DFT results

Compound	Symmetry	System	Method	Result	measured
Bi2Se2S	Immm	-	HSE06 + SOC	relaxation-time-normalized electrical conductivity of the undoped crystal parallel to the c axis at 300 K 0.059 ×10¹⁸ per Ω m s; relaxation-time-normalized electrical conductivity of the undoped crystal parallel to the c axis at 600 K 0.48 ×10¹⁸ per Ω m s; relaxation-time-normalized electrical conductivity of the undoped crystal parallel to the c axis at 900 K 1.5 ×10¹⁸ per Ω m s	-
Y2BiIrO8	Cmmm	-	r²SCAN	F_vib(50 K) 62 meV per atom; F_vib(100 K) 60 meV per atom; F_vib(200 K) 50 meV per atom; F_vib(298 K) 32 meV per atom; F_vib(600 K) -59 meV per atom; F_vib(1000 K) -237 meV per atom	-
PbTi(PO4)2	C2/c	-	HSE	high-frequency dielectric constant ε∞ 3.52; refractive index (RI) 1.88; linear birefringence 0.059; normal-incidence reflectance below the band gap 0.093; electronic polarizability αe 17.5 Å³ per formula unit	-
MgGeO3	P2_1/m	n-type carriers	HSE06 + SOC	thermopower at 600 K for a doping level of 1e+18 cm⁻³ -464 uV/K; thermopower at 600 K for a doping level of 1e+19 cm⁻³ -269 uV/K; thermopower at 600 K for a doping level of 1e+20 cm⁻³ -104 uV/K	-
BaNi2P4	Immm	-	r²SCAN	volume 17.6 Å^3/atom	-
ordered Cd0.2Zn0.8Te0.8S0.2	Imm2	-	r²SCAN+rVV10 and r²SCAN	C11 92.4 GPa; C12 26.5 GPa; C13 44.8 GPa; C22 91.6 GPa; C23 44.1 GPa; C33 74.1 GPa	-
ZrTaC2	R-3m	-	PBEsol + SOC	Tc assuming an effective Coulomb repulsion μ* of 0.10 4.5 K; Tc assuming an effective Coulomb repulsion μ* of 0.16 1.4 K	-
TlHoS2	R-3m	-	r²SCAN+rVV10	average on-site harmonic force constant for thallium 27 N/m; average on-site harmonic force constant for holmium 137 N/m; average on-site harmonic force constant for sulfur 95 N/m	-
triclinic NbS3	-	-	r²SCAN+rVV10	rms atomic displacement of niobium per Cartesian direction at 298 K 0.070 Å; rms atomic displacement of sulfur per Cartesian direction at 298 K 0.091 Å	-
Ta	Im-3m	-	r²SCAN	mean linear thermal expansivity at 100 K 5.1 ppm/°C; mean linear thermal expansivity at 200 K 6.2 ppm/°C; mean linear thermal expansivity at 300 K 6.5 ppm/°C; mean linear thermal expansivity at 400 K 6.6 ppm/°C; mean linear thermal expansivity at 500 K 6.7 ppm/°C; mean linear thermal expansivity at 700 K 6.8 ppm/°C	linear thermal expansion coefficient 6.5 10⁻⁶/K (300 K, experiment column)
ordered AgGa0.5Al0.5Se2	I-4	-	r²SCAN+rVV10	percentage change in lattice constant a for a volume change of 1% 0.26; Δc/c0 in percent at a ΔV/V0 of 1% 0.47	-
Pd7Se2	P2_1/c	-	r²SCAN	average on-site harmonic force constant for palladium 93 N/m; average on-site harmonic force constant for selenium 131 N/m	-